Calculated properties

When Bi1 Hf2 K1 O6 (space group Pmc21, no. 26) is calculated with GGA-PBE, the density is 8.03 g/cm³, the energy above competing phases is -9 meV/atom and the cohesive energy is 6.13 eV/atom.
When Ag1 F2 K1 (space group I41/amd, no. 141) is calculated with HSE, the calculated least direct gap is 3.91 eV, the density is 4.39 g/cm³ and the energy above competing phases is 7 meV/atom.
We ran r²SCAN+U on Li2Mn2O5 (space group C2/m) (remark: the magnetic order is undecided) and found that its magnetic moment is 0.33 μB/atom.
We ran r²SCAN+D4 on F8 O7 S4 (space group P1, no. 1) and found that its formation energy is -1.59 eV/atom.
We ran HSE on As1 K1 Li2 (space group Pmmn, no. 59) and found that its calculated least direct gap is 1.37 eV.
We ran r²SCAN+rVV10 on C42Bi2O3 (space group P3) and found that its calculated band gap is 0.16 eV.
We ran r²SCAN0 on Rb2LiAlF6 (space group P-3m1) and found that its calculated band gap is 10.86 eV.
When bismuth telluride iodide (BiTeI) (space group P3m1, no. 156) is calculated with PBEsol's bands and phonons, by Fröhlich's formula, the Fröhlich coupling α of the more strongly coupled carrier is 3.3.
When Bi2 I3 Ir1 (space group C2/m, no. 12) is calculated with r²SCAN+rVV10, the volume is 33.8 Å³/atom.
In experiments on MoO2 (P21/c), the volume is 10.83 Å³/atom (diffraction). When monoclinic molybdenum dioxide (space group P21/c, no. 14) (treated as non-magnetic) is calculated with r²SCAN+U+rVV10, the volume is 10.9 Å³/atom.
When NiAs2O4 (space group P42/mbc) is calculated with r²SCAN, the density is 4.74 g/cm³, the energy above competing phases is -35 meV/atom and the cohesive energy is 4.38 eV/atom.
We ran r²SCAN on Co4 K1 O8 (space group P-1, no. 2) and found that its volume is 10.9 Å³/atom.